Computed values

- Sb2Ga2PAs3 (Pm): r²SCAN hole mass (harmonic mean over directions) 0.448 m_e
- CdHgCl4 (C2/m): RPBE hole mass (harmonic mean over directions) 1.312 m_e
- GaAl2P2As (P3m1): GGA-PBEsol hole mass (harmonic mean over directions) 0.259 m_e
- CdZn3O4 (Cm): r²SCAN hole mass (harmonic mean over directions) 0.420 m_e
- MgSc2PbO6 (Imm2): LAK hole mass (harmonic mean over directions) 1.264 m_e
- cubic HfO2 (Fm-3m): GGA-PBE hole mass (harmonic mean over directions) 0.716 m_e, shear modulus (Hill average) 121.5 GPa, Young's modulus (Hill average) 314.5 GPa, elastic constant C11 585.6 GPa, elastic constant C12 89.40 GPa [measured: HfO2 (P21/c): shear modulus 109.2 GPa (powder, sonic resonance at room temperature); HfO2 (phase not stated): Young's modulus 220 GPa]
- In2Ga3Al3N8 (Pm), +1% (100) biaxial strain, out-of-plane dimension fixed: GGA-PBEsol hole mass (harmonic mean over directions) 0.508 m_e, energy relative to the unstrained cell 2.821 meV/atom, mean in-plane stress, positive in tension 3.893 GPa
- Sn2HfTiO6 (Amm2), lattice parameters set to Pb2HfTiO6 values: mBJ hole mass (harmonic mean over directions) 0.620 m_e
- Mg3ZnSe4 (P3m1): LDA hole mass (harmonic mean over directions) 0.413 m_e, shear modulus (Hill average) 17.66 GPa, Young's modulus (Hill average) 47.88 GPa, elastic constant C11 80.43 GPa, elastic constant C12 45.08 GPa
- Sn8S3Se3Te2 (Pm): revTPSS hole mass (harmonic mean over directions) 0.340 m_e
- β-Ge3N4 (P63/m), +2.25% axial strain in the [1-100] direction: GLLB-SC (remark: doubtful) hole mass (harmonic mean over directions) 8.709 m_e
- Cd3ZnSeTe3 (R3m), at 1 GPa: SCAN hole mass (harmonic mean over directions) 0.211 m_e
- wurtzite AlSb (P63mc): GGA-PBE hole mass (harmonic mean over directions) 0.195 m_e [measured: AlSb (F-43m): hole mass 0.4 m_e]
- Ag3SiP7 (P21/m): LDA (remark: doubtful: the gap is so narrow that the bands may be inverted) hole mass (harmonic mean over directions) 0.503 m_e
- Mg2Cd6S3Se5 (Cm), -2% biaxial strain in the (001) plane: GGA-PBE hole mass (harmonic mean over directions) 0.341 m_e, energy relative to the unstrained cell 4.977 meV/atom, mean in-plane stress, positive in tension -1.346 GPa
- Cs2AgTaS4 (Fddd): r²SCAN hole mass (harmonic mean over directions) 1.717 m_e
- orthorhombic Ag2SO4 (Fddd), -3% equibiaxial strain in (100): GGA-PBEsol (remark: doubtful) hole mass (harmonic mean over directions) 1.247 m_e
- W3MoSe8 (Imm2): GFN1-xTB (tight binding) hole mass (harmonic mean over directions) 1.248 m_e
- stannite-type CuZn2GaS4, +1% axial strain in the [001] direction: r²SCAN hole mass (harmonic mean over directions) 0.548 m_e, energy relative to the unstrained cell 0.364 meV/atom, uniaxial stress, positive in tension 0.631 GPa
- rock-salt SrS (Fm-3m): WC hole mass (harmonic mean over directions) 0.493 m_e
- BaGeMoO6 (P312): GGA-PBE (remark: doubtful) hole mass (harmonic mean over directions) 2.652 m_e
- Pb2ScTaS6 (C2/m): GGA-PBE hole mass (harmonic mean over directions) 0.489 m_e
- Sr2TiSnO6 (P4/mmm): GGA-PBEsol (remark: doubtful) hole mass (harmonic mean over directions) 1.082 m_e
- Sn2GeSiO8 (C2/m): GGA-PBE hole mass (harmonic mean over directions) 1.440 m_e